PBEsol predicts that Sc2InAl3N6 [P-3m1] has an εs of 29.6.

PBEsol predicts that Cd4ZnS4Se [R3m] (remark: doubtful) has an εs of 10.1.

PBEsol gives ceria (CeO2) [Fm-3m] (-3% biaxial strain in the (110) plane) an εs of 25.8. In experiments on unstrained CeO2 (cubic, Fm-3m), the static permittivity is 26.

PBEsol predicts that Cu2ZnSiS4 [Pmn21] (-0.75% biaxial strain in the (001) plane) has an εs of 9.6.

r2SCAN predicts that LaCN2F [Cmcm] has an εs of 14.4.

PBEsol gives Li3Au3H4F2 [Cm] (remark: doubtful) an εs of 16.4.

PBEsol+D3(BJ)-ATM predicts that K2YScTe4 [P2/m] (remark: doubtful) has an εs of 14.6.

r2SCAN predicts that Sn3AsO4F3 [R3] (on the lattice of Sn3PO4F3) has an εs of 17.5.

r2SCAN+D3(BJ)-ATM predicts that BaIn2O4 [I41/amd] has an εs of 10.6.

r2SCAN gives BaClBr [P4/nmm] an εs of 7.4.

PBEsol gives B3 aluminum phosphide (+3.6% uniaxial strain along [111]) an εs of 10.7. In experiments on unstrained AlP (F-43m), the static permittivity is 9.8 (compilation).

PBEsol predicts that NaAuBaTe2 [P2/c] has an εs of 12.2.

PBEsol gives ScIn2N3 [P-3m1] (remark: doubtful) an εs of 40.1.

PBEsol gives CdHfN2 [R-3m] an εs of 58.6.

PBEsol gives Mg2ZnC3N6 [C2/m] an εs of 11.3.

PBEsol predicts that Sr4N2BrI [R-3m] has an εs of 15.6.